Computed values

H4MgNa2 (I4/mmm) by AM05 -> volume 13 Å3/atom
AlGa3In2Li2 (Immm) by DFT-PBEsol -> volume 18 Å3/atom
LiCdInSe3 (Cm), +1% biaxial strain in the (010) plane by DFT-r2SCAN -> volume 27 Å3/atom
Ir6TiW (P-6m2) by DFT-HSE06 -> volume 14 Å3/atom
Ag3BiInSn (R3) by DFT-PBEsol -> volume 22 Å3/atom
Cu2O4PdPt (P2/m), -2% uniaxial strain along [001] by DFT-r2SCAN -> volume 11 Å3/atom
Se8TaW3 (Pmm2), -1.6% biaxial strain in the (010) plane by rev-vdW-DF2 -> volume 20 Å3/atom
Ba2FeNi3P8 (P-4m2) by DFT-PBEsol -> volume 17 Å3/atom
Nb2V3Pt (Cmmm) by SevenNet-l3i5 (machine-learned potential) -> volume 16 Å3/atom
indium bismuthide (P-6m2) by DFT-HSE06 (remark: doubtful: it relaxed to a cell whose proportions differ from the given one's by over 8%) -> volume 29 Å3/atom [expt.: InBi (P4/nmm): volume 29.88 Å³/atom (diffraction)]
rutile SnO2 (P42/mnm), -0.75% biaxial strain in the (100) plane by DFT-PBEsol -> volume 12 Å3/atom [expt.: unstrained SnO2 (P42/mnm): volume 11.92 Å³/atom (diffraction)]
MnP-type ruthenium monophosphide, at 12 GPa by DFT-PBEsol -> volume 13 Å3/atom